Calculated properties

Calculations on ZrSiGe2 (space group P-4m2) with GGA-PBEsol yield a lowest ω_opt(Γ) (< 0 if imaginary) of -39.02 cm-1.
Calculations on a 2D form of InS with optB88-vdW yield a lowest ω_opt(Γ) (< 0 if imaginary) of 40.81 cm-1.
Calculations on BaLaCu2O6 (space group P4/mmm) with SevenNet-0 (machine-learned potential) yield a lowest ω_opt(Γ) (< 0 if imaginary) of 76.27 cm-1.
Calculations on Cu3Zn5O8 (space group Amm2) with MACE-MPA-0 (machine-learned potential) yield a lowest ω_opt(Γ) (< 0 if imaginary) of 59.46 cm-1.
Calculations on LuPO4 (space group I41/amd) (on the lattice of LaPO4) with GGA-PBE (remark: doubtful) yield a lowest ω_opt(Γ) (< 0 if imaginary) of 65.08 cm-1.
With GFN1-xTB (tight binding), we obtain for Ge4C (space group Imma) a lowest ω_opt(Γ) (< 0 if imaginary) of -852.6 cm-1.
With MACE-MPA-0 (machine-learned potential), we obtain for ScGaMgO4 (space group R3m) a lowest ω_opt(Γ) (< 0 if imaginary) of 113.6 cm-1.
With r²SCAN, we obtain for In4PAs3 (space group P-43m) (+0.8% uniaxial deformation along [111]) a lowest ω_opt(Γ) (< 0 if imaginary) of 56.19 cm-1.
Calculations on Mg3P2 (space group P-3m1) with GGA-PBEsol yield a lowest ω_opt(Γ) (< 0 if imaginary) of 162.2 cm-1, a direction-averaged optical dielectric constant of 9.302 and an orientationally averaged refractive index in the long-wavelength limit of 3.050.
With PET-OMat-S (machine-learned potential), we obtain for Li2TaTe2 (space group P-4m2) (remark: doubtful: it relaxed to a cell whose proportions differ from the given one's by over 8%) a lowest ω_opt(Γ) (< 0 if imaginary) of 60.25 cm-1.
With GGA-PBE, we obtain for fluorite-type SrCl2 (biaxial ε∥ = +1%, (001) plane) a lowest ω_opt(Γ) (< 0 if imaginary) of 120.2 cm-1, a direction-averaged optical dielectric constant of 2.858, an orientationally averaged refractive index in the long-wavelength limit of 1.690 and a birefringence (ne − no) of -0.003. As measured, unstrained SrCl2 (Fm-3m) has an electronic permittivity of 2.86 (Lorentz-oscillator analysis of infrared reflectivity) and a refractive index of 1.65 (at 589 nm).
With MACE-MPA-0 (machine-learned potential), we obtain for In2GaAs3 (space group I-4m2) a lowest ω_opt(Γ) (< 0 if imaginary) of 55.66 cm-1.
With PBE+D3(BJ)-ATM, we obtain for rutile TiO2 a lowest ω_opt(Γ) (< 0 if imaginary) of -46.24 cm-1, a direction-averaged optical dielectric constant of 7.836 and an orientationally averaged refractive index in the long-wavelength limit of 2.799. Experiment gives it an electronic permittivity of 7.3 (rutile, square of refractive index) and a refractive index of 2.616 (rutile, at 589 nm, lower of two principal indices).
With GGA-PBEsol, we obtain for Al2AsSb (space group P3m1) (+1% biaxial strain in the (0001) plane) a lowest ω_opt(Γ) (< 0 if imaginary) of 51.95 cm-1.
Calculations on GeS (space group R3m) (-1.5% biaxial strain in the (0001) plane) with MACE-MPA-0 (machine-learned potential) (remark: doubtful: it relaxed to a cell whose proportions differ from the given one's by over 8%) yield a lowest ω_opt(Γ) (< 0 if imaginary) of 151.0 cm-1.
Calculations on L12 ThRh3 with DFT-LDA yield a lowest ω_opt(Γ) (< 0 if imaginary) of 115.2 cm-1.
With GGA-PBEsol, we obtain for BaPd2Sb2 (space group P4/mmm) (biaxial ε∥ = +1%, (001) plane) a lowest ω_opt(Γ) (< 0 if imaginary) of 46.95 cm-1.
Calculations on WO3 (space group Pm-3m) ((001) biaxial strain, ε∥ = +1%, ε⊥ = 0) with GGA-PBEsol (remark: doubtful) yield a lowest ω_opt(Γ) (< 0 if imaginary) of -333.6 cm-1.
With r²SCAN, we obtain for ScInAl2N4 (space group P3m1) (-3% biaxial strain in the (10-10) plane) a lowest ω_opt(Γ) (< 0 if imaginary) of 73.06 cm-1, a direction-averaged optical dielectric constant of 5.385 and an orientationally averaged refractive index in the long-wavelength limit of 2.321.
With MACE-MPA-0+D3(BJ) (machine-learned potential), we obtain for B2AsSb (space group P-4m2) a lowest ω_opt(Γ) (< 0 if imaginary) of 128.9 cm-1.
With PET-OMAD-S (machine-learned potential), we obtain for Al5P2As2Sb (space group R3m) a lowest ω_opt(Γ) (< 0 if imaginary) of 44.96 cm-1.
Calculations on In2NbSbO8 (space group Cm) with MACE-MPA-0 (machine-learned potential) yield a lowest ω_opt(Γ) (< 0 if imaginary) of -58.48 cm-1.
With MACE-MPA-0 (machine-learned potential), we obtain for HfWSe8 (space group P422) a lowest ω_opt(Γ) (< 0 if imaginary) of 63.52 cm-1.
With MACE-MPA-0 (machine-learned potential), we obtain for LiSbZr2O6 (space group C2/m) a lowest ω_opt(Γ) (< 0 if imaginary) of -111.3 cm-1.